[HSEsol] cuprite-type Ag2O: calculated smallest direct gap = 1.155 eV; vs experimental value: band gap 1.46 eV (p-type)
[HSE06@PBE] Bi1 Sb3 Se6, sheet, +2.25% in-plane biaxial strain: calculated smallest direct gap = 1.253 eV
[PBE] marcasite-type FeP2: calculated smallest direct gap = 0.644 eV
[PBEsol] monoclinic Nb1 O5 Ta1 [Pm, monoclinic]: calculated smallest direct gap = 2.447 eV
[HSE06+D3(BJ)] layered hexagonal AlN, relaxed from P63/mmc: calculated smallest direct gap = 4.691 eV; vs experimental value: AlN (F-43m): smallest direct gap 5.93 eV (film, spectroscopic ellipsometry)
[HSEsol] triclinic Cr1 N3 Sr2 [P-1, triclinic], P = 6 GPa: calculated smallest direct gap = 1.959 eV
[GW (G0W0@PBE)] hexagonal B1 In1 N2 [P-62m, hexagonal]: calculated smallest direct gap = 2.066 eV
[HSE06@PBE] β-Y2Si2O7 [C2/m, monoclinic], +1.5% (100) biaxial strain: calculated smallest direct gap = 6.661 eV
[HSE06@PBE] willemite-II Si3N4 [I-43d], +2.4% uniaxial strain along [111], other dimensions held: calculated smallest direct gap = 5.453 eV; vs experimental value: unstrained Si3N4 (Fd-3m): band gap 5.05 eV
[HSE06] tetragonal O3 Pb1 Ti1 [P4mm, tetragonal], +1.2% (100) biaxial strain: calculated smallest direct gap = 3.288 eV
[GW (G0W0@PBE)] hexagonal BN, P = 1 GPa: calculated smallest direct gap = 4.974 eV; vs experimental value: BN (hexagonal (layered), P63/mmc): smallest direct gap 6.42 eV (film, 300 K, photocurrent excitation spectroscopy)
[HSE03] trigonal C6 Si5 Sn1 [P3m1, trigonal], (10-10)-plane biaxial strain: -3.6%, cell clamped out of plane: calculated smallest direct gap = 3.014 eV
[PBE] In2GaSb3N6 [Cm]: calculated smallest direct gap = 0.999 eV
[GW (G0W0@PBE)] trigonal Ga1 N2 Sc1 [P3m1, trigonal], cell parameters taken from InGaN2: calculated smallest direct gap = 2.604 eV
[GW (G0W0@PBEsol)] cubic Li3Bi [Fm-3m, cubic]: calculated smallest direct gap = 1.681 eV
[RPBE] monoclinic Al2 Ga2 In1 Sb5 [Cm, monoclinic], +0.8% (010) biaxial strain: calculated smallest direct gap = 0.221 eV
[HSE06@PBE] monoclinic C5 Ge1 Si4 [Cm, monoclinic]: calculated smallest direct gap = 2.947 eV
[PBE+D3(BJ)] trigonal Mo3 S3 Se5 W1 [P3m1, trigonal], +2.4% (0001) biaxial strain: calculated smallest direct gap = 1.217 eV
[HSE06] cubic Ag1 Na1 O1 [F-43m, cubic]: calculated smallest direct gap = 0.183 eV
[PBEsol+D3] monoclinic As1 In4 P3 [Cm, monoclinic]: calculated smallest direct gap = 0.292 eV
[PBE0@PBE] defect chalcopyrite CdAl2Te4: calculated smallest direct gap = 2.977 eV
[LAK] cubic HfO2 [Fm-3m]: calculated smallest direct gap = 4.478 eV; vs experimental value: HfO2 (phase not stated): smallest direct gap 5.9 eV
[HSEsol] KBiTi2O6 [Fm-3m], on the lattice of KBiZr2O6: calculated smallest direct gap = 2.101 eV; vs experimental value: unstrained K0.5Bi0.5TiO3 (alloy, P4mm): optical gap 3.01 eV (ceramic, direct-gap Tauc plot, UV-visible Tauc plot)
[GW (G0W0@PBE)] HfSiO4 [I-4m2]: calculated smallest direct gap = 6.082 eV